Simulation summary

[PET-MAD-S 1.6 (machine-learned potential)] Sc2O3 (R-3c): volume = 11.7 Å³ per atom; vs lab value: Sc2O3 (Ia-3): volume = 11.92 Å³/atom (diffraction)
[PBEsol] Ti2NbCN2 (Imm2): calculated band gap = 0.00 eV
[PBE] HInO2 (Pmn21), -3.6% biaxial strain in the (001) plane: static dielectric constant = 11.9
[PBE] Ge2PBr, 2D form, uniaxial ε = -2.4% along the shortest lattice translation: transverse strain in the plane = 0.799 %
[MACE-MPA-0 (machine-learned potential)] CGeSi (P3m1): volume = 14.3 Å³ per atom
[PBE] Sn6S5Se (Amm2) (remark: doubtful: the gap is so narrow that the bands may be crossed or inverted): calculated smallest direct gap = 0.027 eV
[HSE06@PBE] cubic pyrochlore Pb2Nb2O7, (001) in-plane biaxial strain of -1.6%: calculated smallest direct gap = 2.526 eV
[PBEsol] GeSi5N8 (Pm): shortest distance from Ge to its first shell of neighbours = 1.800 Å, longest distance from Ge to its first shell of neighbours = 1.834 Å
[PBEsol] hexagonal close-packed Re: resistivity times mean free path, ρλ (in the basal plane) = 6.859 10⁻¹⁶ Ω m², resistivity times mean free path, ρλ (along c) = 4.490 10⁻¹⁶ Ω m²
[PBE] In4Ga3PAs6 (R3m), -1% uniaxial strain along [0001]: volume = 26.5 Å³ per atom
[r2SCAN] rutile-type CaBr2, P = 2 GPa: lattice constant a = 6.672 Å, lattice constant c = 4.290 Å, density = 3.476 g/cm³, mean distance to the nearest neighbour = 2.837 Å, shortest distance from Ca to its first shell of neighbours = 2.837 Å, longest distance from Ca to its first shell of neighbours = 2.853 Å; vs lab value: CaBr2 (orthorhombic, Pnnm) at ambient pressure: density = 3.353 g/cm³ (298 K)
[PBEsol] BiSbSe3, 2D form: electron affinity = 5.01 eV